Simulation summary

According to DFT (PBEsol), the (10-11) surface of Fe3SnGe [R-3m, no. 166] (17.0 Å film) has a work function of 4.59 eV.
At the DFT (PBEsol) level, the (100) surface of Sc2Pd2Ag [P4/mbm, no. 127] (7.3 Å film) shows a work function of 3.40 eV.
At the r2SCAN meta-GGA level, the (001) surface of Al12Si [Im-3, no. 204] (7.6 Å film) shows a work function of 4.13 eV.
At the DFT-LDA level, the (10-10) surface of CaLa2Te3 [P-3m1, no. 164] (15.5 Å film) shows a work function of 3.53 eV.
At the HISS level, the (0001) surface of VRu3 [P63/mmc, no. 194] (8.4 Å film) shows a work function of 4.51 eV.
When Co (hcp, P63/mmc) is measured, the work function is 5.1 eV ((0001) face, 300 K, photoemission). At the HSE06 hybrid DFT level, the (0001) surface of Co [P6/mmm, no. 191] (5.6 Å film) (remark: doubtful: the cells may be in different spin or electronic states, so their differences needn't come from the stated change) shows a work function of 4.00 eV.
According to r²SCAN+SOC, the (100) surface of YAu2Ga2 [P4/nmm, no. 129] (10.6 Å film) has a work function of 4.48 eV.
According to HSE06 hybrid DFT, the (100) surface of Co2Pt2Ni3 [C2/m] (12.0 Å film) (remark: doubtful: the cells may be in different spin or electronic states, so their differences needn't come from the stated change) has a work function of 4.24 eV.
According to DFT (PBEsol), a (11-20)-oriented slab of AuSnAs (about 8 Å thick (on the ordered crystal's own axes), with Hg for the outermost Au) has a work function of 4.20 eV.
According to DFT (PBEsol), a neutral Pt antisite on the Se site (site 2 of 3) in a sheet of PtTa2Se6 (27-atom cell) (remark: doubtful) has a work function of 4.81 eV.
At the SCAN+rVV10 level, the (10-11) surface of IrRh2In4 [R-3m, no. 166] (3.8 Å film) shows a work function of 3.95 eV.
According to DFT (PBEsol), the (110) surface of Fe4ZnGa [C2/m, no. 12] (10.5 Å film) has a work function of 4.10 eV.
According to vdW-DF2, the (110) surface of YHfIr2 [P4/mmm] (4.5 Å film) has a work function of 4.06 eV.
According to HSEsol, the (110) surface of Ti2In3 [P4/m, no. 83] (9.5 Å film) has a work function of 4.24 eV.
According to DFT (PBEsol), the (110) surface of PdZn5 [Amm2, no. 38] (3.5 Å film) has a work function of 4.34 eV.
According to DFT (PBEsol), a 2D slab of MnS2 has a work function of 5.68 eV.
According to DFT (PBEsol), the (110) surface of NiSn6Bi [C2/m, no. 12] (3.4 Å film) (remark: doubtful) has a work function of 4.51 eV.
According to r2SCAN meta-GGA, the (110) surface of HfPdCu [I4mm, no. 107] (11.9 Å film) has a work function of 4.40 eV.
When PdSe2 (puckered pentagonal layered, Pbca) is measured, the work function is 4.88 eV (film, 20 layers, Kelvin probe force microscopy). According to DFT-LDA, the (001) surface of cubic PdSe2 (12.5 Å film) has a work function of 5.24 eV.
At the HSE06 hybrid DFT level, the (100) surface of Ta5Mo4 [I4/mmm, no. 139] (19.3 Å film) shows a work function of 4.00 eV.
At the vdW-DF3-opt1 level, the (101) surface of Sr4Zn [I4/m, no. 87] (14.9 Å film) shows a work function of 2.65 eV.
At the r²SCAN+SOC level, the (11-20) surface of Y2PtTe [R3m, no. 160] (8.3 Å film) shows a work function of 3.40 eV.
According to HSE06+D3(BJ), a 2D slab of Hf2TiTe6 [R-3, no. 148] (1 layer) has a work function of 4.73 eV.
At the r2SCAN meta-GGA level, a sheet of HfZr2Se3Te3 shows a work function of 5.00 eV.
According to WC, the (111) surface of Ca6Mg2N [Fm-3m, no. 225] (17.7 Å film) has a work function of 3.29 eV.
At the DFT (PBEsol) level, the (110) surface of Rh3PtAl4 [P4/mmm] (8.3 Å film) shows a work function of 4.90 eV.
At the SOGGA level, the (110) surface of Hf6N5 [C2/m, no. 12] (9.1 Å film) shows a work function of 3.54 eV.
According to DFT-LDA, the (010) surface of FeN2 [Pnnm, no. 58] (11.4 Å film) has a work function of 4.23 eV.
At the DFT (PBEsol) level, the (100) surface of Ag2CuSn [Pmmn, no. 59] (4.6 Å film) shows a work function of 4.52 eV.
According to DFT-LDA, the (010) surface of NiCuAl [Cmcm, no. 63] (17.6 Å film) has a work function of 4.96 eV.
At the DFT (PBEsol) level, the (010) surface of Fe5Ni6Cu [Cmmm, no. 65] (5.3 Å film) shows a work function of 4.81 eV.
According to HSE06 hybrid DFT, the (100) surface of Ti2Si [I4/mcm, no. 140] (9.1 Å film) has a work function of 2.79 eV.